We ran vdW-DF-C09 on Cu2InGaO4 [No. 164] and found that its softest optical mode frequency at q = 0 (negative if unstable) is 36.84 cm-1. When ZnCr2O4 [No. 141] is calculated with DFT-PBEsol, the conduction-band effective mass is 0.91 mₑ. When alpha-NaAlO2 [No. 166] (-1.2% biaxial strain in the (0001) plane) is calculated with PET-OMat-S (machine-learned potential), the mean atomic volume is 9.6 Å^3/atom. We ran DFT-PBEsol on In4AlN5 [No. 12] (-1% biaxial strain in the (001) plane) and found that its maximum first-shell Al–neighbour separation r_max is 2.159 Å and its relative change in the (001) interplanar spacing is 0.789 %. When Ge2COS [No. 9] (+1.5% biaxial strain in the (001) plane, other dimensions held) is calculated with DFT-PBEsol, the harmonic mean of the directional hole effective masses is 1.563 mₑ. We ran DFT-PBE on KBiS2 [No. 166] and found that its calculated band gap is 1.44 eV. Measurements on it find a band gap of 1.55 eV (powder, diffuse reflectance). We ran GFN1-xTB (tight binding) on GeSi3 [P3m1] and found that its conduction-band effective mass is 0.30 mₑ. When KYF4 [No. 166] (-1.2% uniaxial strain along [11-20]) is calculated with DFT-PBEsol, the length of lattice vector c is 20.81 Å, the ρ_calc is 3.621 g/cc, the average nearest-neighbor distance is 2.281 Å, the shortest Y nearest-neighbour distance is 2.139 Å, the maximum first-shell Y–neighbour separation r_max is 2.347 Å and the mean transverse normal strain is 0.376 %. Experiment gives unstrained KYF4 (phase not stated) a density of 3.6 g/cm³. When Li5TaO5 [No. 12] (+0.8% uniaxial strain along [100]) is calculated with DFT-HSE06, the calculated band gap is 5.23 eV. When SrCaFeBiO6 [No. 216] (on the lattice of BaCaFeBiO6) is calculated with DFT-PBEsol, the net spin moment is 0.29 μB per atom. We ran r2SCAN+rVV10 on Sr2BiVO6 [P4/mmm] (remark: not the ground state; doubtful: it includes the strain energy of another functional's geometry) and found that its E_form is -2.46 eV atom⁻¹. We ran DFT (LDA) on BaFe2S4 [I4/m] (-1.5% uniaxial strain along [001]) and found that its energy difference ΔE with respect to the unstrained lattice is 2.828 meV/atom and its stress along the uniaxial loading direction (positive for tension) is -3.087 GPa. We ran PET-OMat-S (machine-learned potential) on GaAl3As3Sb [Ima2] and found that its polycrystalline longitudinal sound velocity is 5.099 km/s, its transverse acoustic velocity vT in polycrystalline form is 2.955 km/s and its elastic Debye temperature θD is 333.0 K. We ran PW91 on MgPbF6 [No. 123] (at 1.5 GPa) and found that its density of states within about 0.2 eV of the Fermi energy is 0.324 states/eV per atom. When Mg2Zn2STe3 [Pm] (-0.8% biaxial strain in the (001) plane) is calculated with PET-OMAD-S (machine-learned potential), the mean atomic volume is 27.6 Å^3/atom. We ran DFT-PBE on Ca2MgPbGe2 [P-4m2] (remark: doubtful) and found that its density of states within about 0.2 eV of the Fermi energy is 0.197 states/eV per atom.